ruthenium monoaluminide (RuAl) (space group R-3m, No. 166), neutral Ru vacancy, under -1.5% of biaxial strain in the (111) plane, 32-atom cell, Ru-rich by PET-OMat-S (machine-learned potential) → ΔEf 1.25 eV
indium gallium aluminum nitride (In₂GaAlN₄) (space group P3m1, No. 156), neutral Al vacancy, 32-atom cell by DFT-PBE → mean radial shift ⟨Δr⟩ of the defect's first neighbours (negative if inward) 0.336 Å, largest displacement magnitude among host-lattice atoms 0.336 Å
titanium(III) nitride (TiN) by DFT-PBEsol → cell volume per atom 9.3 Å³/atom [observed: volume 9.51 Å³/atom (diffraction)]
IrCo2Al (space group Immm), (010) surface, 8.2 Å film by DFT-PBE → vacuum work function 4.76 eV
In₂AsP (space group P3m1, No. 156), (11-20)-oriented surface, 6.3 Å film by DFT (LDA) → electron affinity χ 4.46 eV
intermetallic Mg₂PtAg (space group P4/mmm, No. 123), (110)-oriented surface, 6.6 Å film by DFT-PBE → vacuum work function 4.03 eV
TiSiC₂ (space group P3m1, No. 156), Ta dopant on a Ti site (site 2 of 3), 1 in 9 by DFT-PBE → energy of substitution 0.77 eV
Sb2Se2Te (space group R3m) by GLLB-SC → calculated minimum direct energy gap 0.528 eV
tin copper oxide (SnCuO₂) (space group P4mm, No. 99), 2D form, 1 layer by DFT (LDA) (remark: doubtful) → vacuum work function 5.53 eV
gallium(III) phosphate (GaPO₄) (space group I-4, No. 82), neutral P vacancy, 30-atom cell by DFT-PBEsol → calculated largest energy gap near the Fermi level 2.949 eV, calculated E_gap (HOMO-LUMO) 0.047 eV [observed: undoped GaPO4 (P3121): band gap 7.1 eV]
vanadium(IV) selenide (VSe₂) (space group P-3m1, No. 164), 2D form, 4 layers by vdW-DF-cx → DOS near EF (about ±0.2 eV) 0.683 states/eV per atom, electron spin polarization in an energy window around EF -2.10 %, largest atomic spin magnetic moment 0.434 Bohr magnetons
zirconium sulfocarbide MAX phase, neutral Zr vacancy, 32-atom cell by DFT-r2SCAN → DOS near EF (about ±0.4 eV) 0.253 states/eV per atom
CsI3 (space group Pnma), (010) surface, 13.6 Å film by DFT-PBEsol → specific surface energy 0.06 J/m²
dipraseodymium trioxide (Pr₂O₃) (space group P-3m1, No. 164) by DFT-PBEsol → cell volume per atom 14.5 Å³/atom [observed: Pr2O3 (P321): volume 15.40 Å³/atom (diffraction)]
CuBiOTe (space group P4/nmm, No. 129), (100)-oriented surface, 4.0 Å film by DFT-PBEsol → specific surface energy 0.39 J/m²
HfZrN₂S (space group Cm, No. 8) by DFT-r2SCAN → E_form -1.90 eV/atom
scandium indium nitride (Sc₃InN₄) (space group P4/mmm, No. 123), (110)-oriented surface, 6.8 Å film by DFT (LDA) → IP 4.11 eV
tellurium-I, (0001)-oriented surface, 11.9 Å film by DFT-r2SCAN → specific surface energy 0.50 J/m²
vanadium niobium oxide (VNbO₄) (space group I-4m2, No. 119), (100)-oriented surface, 3.9 Å film by LDA+U → IP 6.05 eV
Pb₂SnGeCl₈ (space group Pm, No. 6) by DFT-PBEsol → mh* (harmonic average over directions) 2.333 mₑ
potassium silver selenide (KAg₃Se₂) (space group C2/m, No. 12) by PBE+D3 (remark: doubtful) → DOS near EF (about ±0.4 eV) 0.049 states/eV per atom
indium gallium oxide (InGa₃O₆) (space group R3, No. 146), neutral Ga vacancy (site 1 of 3), 40-atom cell by DFT-r2SCAN → total spin moment ms of the cell 3 Bohr magnetons, largest atomic spin magnetic moment 0.533 Bohr magnetons
BiSb₃Se₂Te₄, neutral Sb antisite on the Se site (next to 1 Bi and 5 Sb) in a sheet, 20-atom cell by DFT-r2SCAN → vacuum work function 4.99 eV
intermetallic TaW (space group Cmm2, No. 35), (010)-oriented surface, 4.6 Å film by DFT-PBEsol → DOS near EF (about ±0.2 eV) 1.256 states/eV per atom